We ran HSEsol on ZrAuAl (P63/mmc, hexagonal) (-1.5% uniaxial strain along [11-20]) (remark: without LO-TO splitting) and found that its highest zone-center phonon is 356 cm-1.
When MgCdCu (P4/nmm) (on the lattice of MgAgCu) is calculated with rVV10, the calculated band gap is 0.0 eV.
When MnAu2Ga (Fm-3m, cubic) (-1.2% uniaxial strain along [110]) is calculated with DFT-PBEsol, the density of states within about 0.2 eV of the Fermi level is 0.402 states/eV per atom, the mean Fermi velocity is 7.829 10⁵ m/s, the spin polarisation near the Fermi level is -18.67 % and the largest spin moment on one atom is 3.838 μB.
We ran MACE-MPA-0 (machine-learned potential) on HfTe2 (I4/mmm) (remark: doubtful: it includes the strain energy of another functional's geometry) and found that its formation energy is -0.3 eV/atom.
When GaAl6Sb7 (R3m, rhombohedral) is calculated with DFT-HSE06, the calculated smallest direct gap is 1.376 eV and the hole mass (harmonic mean over directions) is 0.180 m_e.
We ran CHGNet 0.3.0 (machine-learned potential) on VP (I41md) and found that its volume is 13 Å³/atom. Measurements on VP (P63/mmc) find a volume of 13.62 Å³/atom (diffraction).
We ran DFT-PBEsol on MgCdZn2Te4 (P-42m) and found that its lowest optical phonon at the zone centre (negative if imaginary) is 41.65 cm⁻¹.
We ran r²SCAN+rVV10 on Ti2MoZr6N3 (C2/m, monoclinic) and found that its density of states within about 0.4 eV of the Fermi level is 0.700 states/eV per atom.
When CdZn2SSe2 (Imm2) is calculated with PBE0, the calculated smallest direct gap is 2.739 eV.
We ran DFT (LDA) on In3AsSb2 (I-4m2) (remark: doubtful: it includes the strain energy of another functional's geometry) and found that its formation energy is -0.1 eV/atom.
We ran DFT-PBEsol on Cd2SbAsS4Br2 (Cm, monoclinic) (remark: doubtful) and found that its electron effective mass is 0.42 m_e.
When hexagonal-diamond Ge (P63/mmc, hexagonal) (+3% uniaxial strain along [1-100]) is calculated with PET-MAD-S 1.6 (machine-learned potential), the energy relative to the unstrained cell is 6.180 meV/atom and the uniaxial stress, positive in tension is 2.927 GPa.
When KPdO6Br (P312) is calculated with DFT-PBEsol, the volume is 14 Å³/atom.
We ran MACE-MPA-0 (machine-learned potential) on B3N2P (P3m1) and found that its elastic constant C44 is 160.2 GPa, its Poisson's ratio (Hill average) is 0.278, its Vickers hardness (empirical estimate) is 20.40 GPa, its longitudinal speed of sound in a polycrystal is 11.58 km/s, its transverse speed of sound in a polycrystal is 6.417 km/s and its elastic Debye temperature is 1077 K.
When LaNiGa (P-6m2, hexagonal) is calculated with optPBE-vdW, the volume is 22 Å³/atom. Experiment gives LaNiGa (P21/c) a volume of 20.64 Å³/atom (diffraction).
When MgHgZn2S4 (P3m1, trigonal) is calculated with HSE03, the electron effective mass is 0.19 m_e.
When Tl3TeBr (C2/m, monoclinic) (+3% biaxial strain in the (100) plane, other dimensions held) is calculated with GW (G₀W₀@HSE06), the calculated smallest direct gap is 1.392 eV.
When SrZnOTe (P63mc, hexagonal) (-0.75% biaxial strain in the (10-10) plane) is calculated with DFT-r2SCAN, the static dielectric constant is 11.
We ran DFT-r2SCAN on Ba2Ag6SnPb (Amm2, orthorhombic) and found that its formation energy is -0.3 eV/atom.
When NaCaSeCl (R3m, rhombohedral) is calculated with DFT-r2SCAN, the density is 2.907 g/cm³, the mean distance to the nearest neighbour is 2.884 Å, the lattice constant a is 4.191 Å, the lattice constant c is 20.00 Å and the mean distance from the Ca site to its 6 nearest neighbours is 2.900 Å.
When CoPtF6 (R-3, rhombohedral) (+1.6% biaxial strain in the (10-10) plane, other dimensions held) is calculated with r²SCAN+rVV10, the magnetic moment is 0.4 μB/atom.
We ran DFT (LDA) on InAl5Sb6 (C222) and found that its volume is 29 Å³/atom.
When RbSrBi (P4/nmm, tetragonal) is calculated with DFT-HSE06, the density is 4.377 g/cm³, the mean distance to the nearest neighbour is 3.501 Å, the lattice constant a is 5.744 Å, the lattice constant c is 8.785 Å and the mean distance from the Bi site to its 5 nearest neighbours is 3.456 Å.
When Mg3Cd2O5 (I4/mmm, tetragonal) is calculated with DFT-PBEsol (remark: without LO-TO splitting), the highest zone-center phonon is 604 cm-1.